When V2O5 (P1, #1) (NSP calculation) is calculated with r2SCAN+U, the mean atomic volume is 12 Å³/atom. Experiment gives V2O5 (Pmmn) a volume of 12.91 Å³/atom (diffraction). When CoPdPt (P-3m1, #164) is calculated with DFT-r2SCAN, the shear modulus of elasticity is 84 GPa and the tensile modulus is 223 GPa. We ran DFT-r2SCAN on ZnAl12 (P6_3/m, #176) and found that its shear modulus of elasticity is 42 GPa and its tensile modulus is 108 GPa. When NaBi7Cu7RuO8Se8 (Pm, #6) is calculated with DFT-r2SCAN, the magnetic moment per atom is 0.0 μB per atom. When ordered Ge0.25Si0.75 (P-3m1, #164) is calculated with DFT-HSE06, the calculated smallest direct gap is 1.17 eV and the calculated SOC-corrected band gap is 0.66 eV. We ran DFT-r2SCAN on FeNi2Zn (P4/mmm, #123) and found that its ΔEf is -0.1 eV per atom. We ran r2SCAN+rVV10 on CsRbAg (R3m, #160) and found that its mean atomic volume is 65 Å³/atom. We ran DFT-r2SCAN on CaMgAlPN4 (Pc, #7) and found that its ΔEf is -1.2 eV per atom. When La3ScNi4 (Pmm2, #25) is calculated with DFT-r2SCAN, the ΔEf is -0.3 eV per atom. When Zr4Al4C7 (P-3m1, #164) (rich: C) is calculated with DFT-r2SCAN, the E_surf for the lowest-energy termination of the most easily formed face in the C-rich limit is 1.19 J m⁻² and the Φ (lowest-energy face, lowest-energy termination, C-rich limit) is 4.30 eV. When an InCl(010) slab (Cmcm, #63) is calculated with r2SCAN+rVV10, the ionization potential (IP) is 4.4 eV. We ran DFT-PBEsol on LiZrIrSi (F-43m, #216) and found that its shear modulus of elasticity is 79 GPa and its tensile modulus is 206 GPa. When Hf3GeB4 (R-3m, #166) is calculated with DFT-r2SCAN, the mean atomic volume is 12 Å³/atom. We ran r2SCAN+rVV10 on Be3ReO3N2H (Pm, #6) and found that its crystallographic density Dx is 6.27 g cm⁻³, its ΔE vs. competing phases is 19 meV per atom and its energy of cohesion is 5.92 eV per atom. When ZrSn2O6 (Pnnm, #58) is calculated with DFT-HSE06, the calculated smallest direct gap is 3.68 eV, the calculated SOC-corrected band gap is 3.69 eV, the crystallographic density Dx is 6.38 g cm⁻³ and the ΔE vs. competing phases is 23 meV per atom. When KMnS2 (I-42d, #122) is calculated with DFT-r2SCAN, the bulk modulus B0 is 34 GPa. When Er2OsPt (Fm-3m, #225) is calculated with DFT-r2SCAN, the bulk modulus B0 is 142 GPa. We ran DFT-HSE06 on Zn3MoN4 (Pnma) and found that its mean atomic volume is 13 Å³/atom. Measurements on Zn3MoN4 (Pmn21) find a volume of 12.33 Å³/atom (295 K, diffraction). We ran DFT-r2SCAN on LaPt12 (I4/mmm, #139) and found that its shear modulus of elasticity is 42.3 GPa and its tensile modulus is 119 GPa. When MnSe (P63mc) is calculated with DFT-HSE06, the calculated energy band gap is 3.3 eV. Experiment gives MnSe (P63mc) a band gap of 3.5 eV (nanostructure, optical gap). We ran DFT-HSE06 on In2W3O12 (Ia-3d) and found that its calculated energy band gap is 5.8 eV. When a Be49C17N10(111) slab (F-43m, #216) is calculated with DFT-r2SCAN, the surface energy per unit area is 1.3 J m⁻². When CoNi4Sb4Te (Cmcm) is calculated with DFT-r2SCAN, the magnetic moment per atom is 0.0 μB per atom. When Ba4La(BO3)3Te (C222_1, #20) is calculated with r2SCAN+rVV10, the ΔEf is -3.0 eV per atom.